Simulation summary

rocksalt caesium fluoride by PBEsol -> VRH Poisson's ratio 0.316, longitudinal wave velocity of the polycrystalline aggregate 2.920 km s⁻¹, transverse acoustic velocity vT in polycrystalline form 1.514 km s⁻¹, ΘD (elastic) 169.4 K; vs measured: Poisson's ratio 0.318 (Voigt-Reuss-Hill average of Haussühl's measured elastic constants), Debye temperature 245 K (from measurements near half the Debye temperature)
ordered Ga₀.₅Al₀.₅As (space group P3m1, trigonal) by GFN1-xTB (tight binding) -> bulk elastic modulus 61 GPa
ordered Ge₀.₂Si₀.₈C (space group I4̄m2, tetragonal), +2.4% strain along [110], no Poisson relaxation by PBEsol (remark: doubtful) -> orientationally averaged effective hole mass (harmonic average) 0.454 m_0, strain energy per atom 7.169 meV/atom
Al2SeS, sheet, +1.5% biaxial strain in its plane by PBE -> calculated lowest direct band-gap energy E_dir 2.667 eV
hafnium dioxide (space group P4₂/nmc, tetragonal), +1% (110) biaxial strain by CHGNet 0.3.0+D3(BJ) (machine-learned potential) (remark: without LO-TO splitting) -> top zone-centre optical mode 652 cm^-1; vs measured: unstrained HfO2 (P21/c): highest zone-centre phonon 773 cm⁻¹ (Raman scattering)
RuSi₂ (space group Fm3̄m, cubic) by AM05 -> density of states within about 0.2 eV of the Fermi energy 0.763 states/eV per atom
wurtzite InAs (space group P63mc) by GFN1-xTB (tight binding) -> elastic constant C44 11.27 GPa, VRH Poisson's ratio 0.373, hardness (Vickers, empirical estimate) 2.215 GPa, longitudinal wave velocity of the polycrystalline aggregate 3.599 km s⁻¹, transverse acoustic velocity vT in polycrystalline form 1.618 km s⁻¹, ΘD (elastic) 178.7 K; vs measured: InAs (F-43m): Poisson's ratio 0.28 (polycrystal), Knoop hardness 330 kgf/mm² (298 K), longitudinal speed of sound 4.35 km/s, transverse speed of sound 2.35 km/s, Debye temperature 248 K
ordered Si₀.₅Ge₂.₅N₄ (space group Pm, monoclinic), +1.5% strain along [001], no Poisson relaxation by r2SCAN+D3(BJ)-ATM -> calculated lowest direct band-gap energy E_dir 2.930 eV